Simulation summary

3R-AgInO2 by revTPSS => a-axis length 3.288 Å, c-axis lattice parameter 19.009 Å; vs experiment: a = 3.277, c = 18.878 Å (diffraction)
Sc5Sn3 (space group P6_3/mcm, #193) by B3LYP => a-axis length 8.456 Å, c-axis lattice parameter 6.165 Å; vs experiment: a = 8.35, c = 6.055 Å (diffraction)
L12 Cu3Au (space group Pm-3m) by r2SCAN0 => a-axis length 3.743 Å; vs experiment: a = 3.75 Å (L1_2)
YVO4 (space group I41/amd) by rVV10 => a-axis length 7.180 Å, c-axis lattice parameter 6.354 Å; vs experiment: a = 7.14 Å (H0_3 type)
monazite-(Nd) (NdPO4) by r2SCANh => a-axis length 6.403 Å, lattice constant b 6.971 Å, c-axis lattice parameter 8.138 Å, interaxial angle β 126.22 degrees; vs experiment: b = 6.956 Å (powder X-ray diffraction, on the paper's own axes)
orthorhombic LuFeO3 (space group Pnma) by AM05 => a-axis length 5.565 Å, lattice constant b 7.501 Å, c-axis lattice parameter 5.148 Å; vs experiment: a = 5.547, b = 7.565, c = 5.213 Å (diffraction, on the paper's own axes)
X2-Y2SiO5 (space group C2/c) by r2SCAN+D3 => a-axis length 14.400 Å, lattice constant b 6.701 Å, c-axis lattice parameter 10.378 Å, interaxial angle β 122.22 degrees; vs experiment: a = 14.406, b = 6.728, c = 10.421 Å (diffraction, on the paper's own axes)
Cs2CO3 (space group P21/c) by AM05 => a-axis length 6.192 Å, lattice constant b 10.473 Å, c-axis lattice parameter 8.199 Å, interaxial angle β 93.61 degrees
B2 LuIr (space group Pm-3m) by vdW-DF3-opt2 => a-axis length 3.332 Å; vs experiment: a = 3.33 Å (CsCl type)
kesterite Cu2ZnGeS4 (space group I-4, #82) by vdW-DF3-opt2 => a-axis length 5.322 Å, c-axis lattice parameter 10.564 Å; vs experiment: a = 5.342, c = 10.51 Å (X-ray diffraction)
K2AgVS4 (space group Fddd, #70) by HSE06+D3 => a-axis length 5.735 Å, lattice constant b 12.566 Å, c-axis lattice parameter 21.410 Å; vs experiment: a = 5.807, b = 12.939, c = 22.296 Å (diffraction, on the paper's own axes)
La2MgTiO6 (space group P2_1/c, #14) by HSE06+D3 => a-axis length 5.494 Å, lattice constant b 5.513 Å, c-axis lattice parameter 9.506 Å, interaxial angle β 125.23 degrees; vs experiment: a = 5.564 Å (powder XRD, on the paper's own axes)
RhSn2 (space group I4/mcm, #140) by revPBE+D3 => a-axis length 6.391 Å, c-axis lattice parameter 5.642 Å; vs experiment: a = 6.398, c = 5.643 Å (CuAl2 type (C16), high-temperature modification, X-ray diffraction)
scheelite-type PbWO4 (space group I4_1/a, #88) by DFT-HSE06 => a-axis length 5.494 Å, c-axis lattice parameter 12.110 Å; vs experiment: a = 5.456, c = 12.02 Å (tetragonal)
pyrite-type MnSe2 by revPBE+D3 (remark: D3 may have made this false) => a-axis length 6.062 Å; vs experiment: a = 6.43 Å (cubic)
CrS (space group C2/c) by DFT-r2SCAN => a-axis length 3.811 Å, lattice constant b 5.895 Å, c-axis lattice parameter 6.049 Å, interaxial angle β 100.86 degrees
GdRh (space group Pm-3m, #221) by vdW-DF3-opt2 => a-axis length 3.430 Å; vs experiment: a = 3.435 Å (diffraction)
Ca3Fe2Si3O12 garnet by optB88-vdW => a-axis length 12.123 Å; vs experiment: a = 12.059 Å (andradite)
FeSi-type CrSi by optB86b-vdW => a-axis length 4.578 Å; vs experiment: a = 4.62 Å (B20 (FeSi type))
CsCl-type ScAg by r2SCAN+rVV10 => a-axis length 3.400 Å; vs experiment: a = 3.412 Å (experimental lattice constant quoted from earlier work)
Tl2CeP2S7 (space group P2_1/c, #14) by HSEsol => a-axis length 9.468 Å, lattice constant b 6.668 Å, c-axis lattice parameter 20.380 Å, interaxial angle β 109.00 degrees
Ti2InC MAX phase by rev-vdW-DF2 => a-axis length 3.128 Å, c-axis lattice parameter 14.082 Å; vs experiment: a = 3.134, c = 14.077 Å (polycrystal, X-ray diffraction)
MgBr2 (space group P-3m1) by r2SCAN+rVV10 => a-axis length 3.828 Å, c-axis lattice parameter 6.262 Å; vs experiment: a = 3.822, c = 6.269 Å (hexagonal)
monoclinic W18O49 by BLYP => a-axis length 14.298 Å, lattice constant b 3.839 Å, c-axis lattice parameter 18.017 Å, interaxial angle β 110.62 degrees; vs experiment: a = 18.334, b = 3.786, c = 14.044 Å (diffraction structure determination, on the paper's own axes)
Cs2MgGe3Se8 (space group P2_12_12_1, #19) by HSE06+D3 => a-axis length 7.584 Å, lattice constant b 12.300 Å, c-axis lattice parameter 17.584 Å; vs experiment: a = 7.663, b = 12.724, c = 17.772 Å (293 K, diffraction, on the paper's own axes)
Sc5Ga3 (space group P6_3/mcm, #193) by SCAN => a-axis length 8.054 Å, c-axis lattice parameter 5.916 Å; vs experiment: a = 8.067, c = 6.036 Å (Si3Mn5 type)
B35 FeGe by DFT-HSE06 => a-axis length 5.082 Å, c-axis lattice parameter 4.221 Å; vs experiment: a = 4.983, c = 4.049 Å (B35 (CoSn-type) kagome, above CDW transition, single crystal, 150 K, synchrotron single-crystal XRD)
half-Heusler HfPdSn by revPBE => a-axis length 6.400 Å; vs experiment: a = 6.299 Å (diffraction)
orthopyroxene MnGeO3 by r2SCAN+D3 (remark: D3 may have made this false) => a-axis length 5.445 Å, lattice constant b 19.251 Å, c-axis lattice parameter 9.196 Å; vs experiment: a = 5.477, b = 19.267, c = 9.248 Å (diffraction, on the paper's own axes)
ZrSeS (space group P3m1, #156) by DFT-PBEsol => a-axis length 3.682 Å, c-axis lattice parameter 6.025 Å
Rb3Sb2Br9 (space group P-3m1, #164) by DFT-PBE => a-axis length 8.028 Å, c-axis lattice parameter 9.840 Å; vs experiment: a = 7.939, c = 9.718 Å (diffraction)
zinc-blende HgSe (space group F-43m, #216) by optB88-vdW => a-axis length 6.247 Å; vs experiment: a = 6.084 Å (zincblende, 298 K)